DFT results

Experiment gives CrB2 (P6/mmm) a bulk modulus of 228 GPa. When AlB2-type CrB2 is calculated with DFT (PBEsol), the bulk modulus is 252 GPa. When AgAlSnTe4 (I-4, #82) is calculated with DFT (PBEsol), the energy of formation is -0.21 eV per atom. We ran r2SCAN meta-GGA on In5AlP5Sb (P3m1, #156) and found that its lattice constant a is 4.193 Å, its lattice constant c is 20.69 Å, its density is 4.628 g/cm³, its mean distance to the nearest neighbour is 2.531 Å, its shortest distance from P to its first shell of neighbours is 2.357 Å and its longest distance from P to its first shell of neighbours is 2.574 Å. When Ru4CoIr7 (C2) (-1.2% uniaxial strain along [010]) is calculated with HSE06 hybrid DFT, the volume is 13.3 Å³ per atom. We ran HSE06 hybrid DFT on HfPdCdAl (F-43m, #216) and found that its lowest optical phonon at the zone centre (negative if imaginary) is 88.79 cm⁻¹. When Gd2CN2O2 (P-3m1) (+0.8% biaxial strain in the (0001) plane) is calculated with DFT (PBEsol), the net moment is 2.00 μB per atom. We ran PET-OMat-S (machine-learned potential) on MnFe2Zn3 (Cmmm) and found that its shear modulus (Hill average) is 53.13 GPa, its Young's modulus (Hill average) is 136.3 GPa, its Poisson's ratio (Hill average) is 0.283, its longitudinal speed of sound in a polycrystal is 4.753 km/s, its transverse speed of sound in a polycrystal is 2.616 km/s and its elastic Debye temperature is 369.8 K. We ran GAM on MnIr3O8 (R-3m, #166) (remark: doubtful: it includes the strain energy of another functional's geometry) and found that its energy of formation is -0.48 eV per atom. When Mg2Ge3 (C2/m, #12) is calculated with r2SCAN meta-GGA (remark: doubtful), the density of states within about 0.2 eV of the Fermi level is 0.311 states/eV per atom. When HfVMoGa4 (I-4m2, #119) is calculated with PET-OMAD-S (machine-learned potential) (remark: without LO-TO splitting), the top optical phonon is 292 cm⁻¹. We ran PET-MAD-S 1.6 (machine-learned potential) on YLuAl2O6 (P-3m1) (-1% uniaxial strain along [1-100]) and found that its energy relative to the unstrained cell is 0.620 meV/atom and its uniaxial stress, positive in tension is -1.760 GPa. When CaLaGaSn (Amm2, #38) is calculated with r2SCAN+SOC, the density of states within about 0.2 eV of the Fermi level is 0.450 states/eV per atom and the mean Fermi velocity is 3.264 10⁵ m/s. We ran r2SCAN meta-GGA on V6NiPd (Pm-3, #200) and found that its density of states within about 0.2 eV of the Fermi level is 1.429 states/eV per atom. We ran DFT-LDA on RhCo2 (Fd-3m, #227) and found that its density of states within about 0.2 eV of the Fermi level is 1.298 states/eV per atom, its spin polarisation near the Fermi level is -74.13 % and its largest spin moment on one atom is 1.802 μB. We ran r2SCAN meta-GGA on LuSbO4 (I4_1/amd, #141) and found that its energy of formation is -2.45 eV per atom. When BaVCoP2 (I-4m2, #119) is calculated with MN15-L (remark: doubtful), the net moment is 0.00 μB per atom.